Simulation summary

Cr2Re2O9 (Fdd2) by PBE+U → volume 12.4 Å³ per atom
monoclinic S1 Se1 Zn2 (Cm), +0.5% isotropic strain within the (100) plane by DFT (PBEsol) → volume 20.9 Å³ per atom
Ta3W3N4 (P4mm), +0.5% uniaxial strain along [110] by r2SCAN meta-GGA → volume 11.7 Å³ per atom
trigonal Cd1 Pb1 Se2 (P3m1) by MACE-MPA-0 (machine-learned potential) → volume 35.0 Å³ per atom
WTiSi2 (Pmc21) by DFT (PBEsol) → volume 14.2 Å³ per atom
trigonal Se1 Te7 W4 (P3m1) by rev-vdW-DF2 → volume 24.8 Å³ per atom
HfZr3O8 (P-4m2) by DFT (PBEsol) → volume 11.0 Å³ per atom
alpha-quartz GeO2 (P3221), at 3 gigapascals by DFT (PBEsol) → volume 12.7 Å³ per atom; vs lab value: GeO2 (P3121) at ambient pressure: volume 13.54 Å³/atom (298 K, diffraction)